First-principles data

compound, symmetry, case, method, remark, volume [Å³ per atom], experiment
Mg3NiPd2, P4/mmm, -, MACE-MPA-0 (machine-learned potential), -, 15.4, -
CsCl-type LiAu, Pm-3m, 1 + 1 superlattice, SCAN, -, 14.6, -
ScCdPt4, F-43m, -, HSE06, -, 17.3, -
Ba3In2O6, I4/mmm, +2% (110) biaxial strain, MACE-MPA-0 (machine-learned potential), -, 18.6, unstrained Ba3In2O6 (I4/mmm): volume 17.29 Å³/atom (diffraction)
K3AgCl4, Cmmm, -, PBEsol, -, 27.3, -
KSbS2, C2/c, -, PBEsol, -, 28.6, -
Al4PAsSb2, Pmm2, -, LDA, -, 24.6, -
AgBC4N4, P-43m, uniaxially strained by -1% along [001], LDA, -, 17.9, -
GaAlBP3, P3m1, -0.75% (0001) biaxial strain, AM05, -, 17.1, -
RbN3, P4/mmm, -, PET-MAD-S 1.6 (machine-learned potential), -, 19.6, -
Ca3AsClBr2, P4/mmm, -, SevenNet-0 (machine-learned potential), -, 29.4, -
ZrNbSn, I4/mmm, +3% biaxial strain in the (110) plane, MS0, -, 21.9, -
B2PAs, P-4m2, -, PBEsol, -, 12.6, -
O, P42/mnm, at 4.5 GPa, rVV10, doubtful: two programs disagree under rVV10, 12.7, -
TaVN2, P-6, -, PET-OMat-S (machine-learned potential), -, 10.6, -
Ru2Ti2CN, Pm, -, r2SCAN, -, 11.7, -
Pb3Ge5, Amm2, -, r2SCAN, -, 29.5, -
Ta2RuCN2, Pm, -, HSE03+SOC, -, 11.3, -
ScNi4Zn, F-43m, -, WC, -, 12.4, -
α-GaTe, -, -, rVV10, -, 31.4, volume 29.94 Å³/atom (diffraction)
BiInS3, P2_1/m, -, PBEsol, -, 25.0, -
Ruddlesden-Popper Ba2ZrO4, -, at p = 6 GPa, LDA, -, 15.6, Ba2ZrO4 (I4/mmm) at ambient pressure: volume 17.16 Å³/atom (diffraction)
Mg2Zn2S3Se, Cmm2, -, PET-OMAD-S (machine-learned potential), -, 21.6, -
Sc6N3SO2, C2/m, -, PBEsol, -, 12.0, -
MnAl2, P4/mmm, -, HSE06, doubtful, 17.8, -
Cu2CdGeS2Se2, Fmm2, -1.2% biaxial strain in the (001) plane, HSE06, -, 21.5, -
H3SBr, R3m, -1.5% uniaxial strain along [1-100], r²SCAN+D4, doubtful: it relaxed to a cell whose proportions differ from the given one's by over 8%, 15.1, -
Pd3Au, I4/mmm, -, EAM (force field), -, 15.3, -
A15 V3Au, -, +2.4% (001) biaxial strain, r²SCAN+SOC, -, 14.6, unstrained V3Au (Pm-3m): volume 15.57 Å³/atom (diffraction)
Mg5CdO6, P-6m2, -, HSE06, -, 12.0, -
ordered AlSb0.75As0.25, R-3m, at p = 4.5 GPa, AM05, -, 20.5, -
ZrWSn2Se4S4, P-1, -, HSE06, -, 25.1, -